Y3GaS6 (Cmc21) by r2SCAN shifted to the HSE06 gap => long-wavelength refractive index 2.41, ion-clamped dielectric constant 5.80, n at 589 nm 2.53, zero-frequency electronic birefringence Δn(0) 0.052, Δn at 589 nm 0.060, Abbe number Vd 15
Au8In3Sn (No. 8) by r²SCAN => elastic constant C11 97.6 GPa, elastic constant C12 85.9 GPa, elastic constant C13 64.6 GPa, elastic constant C22 112 GPa, elastic constant C23 93.6 GPa, elastic constant C33 113 GPa
Rb2CuTaSe4 (No. 70) by r2SCAN+rVV10 => Se-site Vzz 9.16 ×10²¹ V/m², (Vxx − Vyy)/Vzz at the Se site 0.28
YCuW2O8 (No. 13) by r2SCAN with spin–orbit coupling => spin-orbit-induced spin splitting in the valence band 0.00 meV, VB spin-splitting coefficient α 0.00 eV Å, energy separation of the spin-split conduction bands 0.00 meV, k-linear conduction-band spin-splitting coefficient 0.00 eV Å
Si2C3H6Cl4 (P-1) by r2SCAN+rVV10 => average volume per atom 15 Å^3/atom [experiment: volume 15.90 Å³/atom (293 K, diffraction)]
Ra4Cu2Sc2O9 (No. 69) by r2SCAN+U => net spin moment 0.0 μ_B/atom
RbEuBi (No. 129) by r2SCAN+rVV10 => modulus of the Eu atomic spin moment with SO coupling 6.91 μ_B, net spin magnetic moment including spin–orbit interaction 6.98 μB per formula unit
KTaS4 (C2/c) by r2SCAN+rVV10 shifted to the HSE06 gap => long-wavelength refractive index 2.52, ion-clamped dielectric constant 6.35, n at 589 nm 3.07, zero-frequency electronic birefringence Δn(0) 0.386, Δn at 589 nm 0.776, direct absorption edge (α = 1 μm⁻¹) 1.86 eV
Sr2IrInN (No. 123) by r²SCAN => wavelength at the reflectance minimum 460 nm, dip reflectance 42 %
C16H13BrN2O2 (No. 2) by r2SCAN+rVV10 => me* at 12° from [01−1] 6.7 m₀, mn* at 19° to the bc-plane normal 22 m₀
Rb2LiCu3F12 (No. 166) by r²SCAN => electron DOS effective mass 13 m₀, conduction band effective density of states Nc at 300 K 1.2e+21 cm^-3, gap to the next-higher conduction band in the same spin channel 0.06 eV, effective mass (holes) 17 m₀, valence-band density-of-states effective mass 11 m₀, Nv at 300 K 8.7e+20 cm^-3
CaY2SnC (No. 123) by r²SCAN => R(450 nm) 41 %, R(550 nm) 40 %, R(633 nm) 42 %, R(650 nm) 42 %
LaMgH5 (No. 63) by r²SCAN => average Bader charge of La 1.86 e, average Bader charge of Mg 1.67 e, average Bader charge of H -0.71 e
Mo2SbSe2 (No. 11) by r²SCAN => elastic constant C46 7.6 GPa
CoFe(PO4)F (Cc) by r2SCAN+U => mean Co Bader volume 9.8 Å³, mean Fe Bader volume 10.4 Å³, mean P Bader volume 2.7 Å³, mean O Bader volume 13.7 Å³, mean F Bader volume 12.9 Å³
PdPtAu2 (No. 160) by r²SCAN => Pd-site Vzz -3.51 ×10²¹ V/m², (Vxx − Vyy)/Vzz at the Pd site 0.00, Pd NQCC (absolute value) 56.1 MHz, highest NQR transition frequency for Pd 16.8 MHz